Computed values

Crystal & Symmetry & System & observed & Theory & Volume [Å³/atom] \\
\hline
Fe4Ni3Pt2 & Imm2 & - & - & EAM (force field) & 11.6 \\
CdHgSSe & #46 & (001) biaxial strain, ε = +2% & - & PBEsol & 27.0 \\
NbSi$_{7}$C$_{8}$ & #156 & - & - & GFN1-xTB (tight binding) & 11.6 \\
ScZnIn$_{2}$ & #123 & - & - & r2SCAN & 20.3 \\
WMo11 & Immm & - & - & PBEsol & 15.4 \\
TiAl$_{2}$ & #65 & at a pressure of 3 GPa & TiAl2 (Cmmm) at ambient pressure: volume 16.09 Å³/atom (diffraction) & EAM (force field) & 16.4 \\
CaV$_{2}$O$_{6}$ & #12 & uniaxial [010] strain of -1% & - & PET-OMAD-S (machine-learned potential) & 14.9 \\
Hf$_{2}$MnCdC & #123 & - & - & PBEsol & 15.4 \\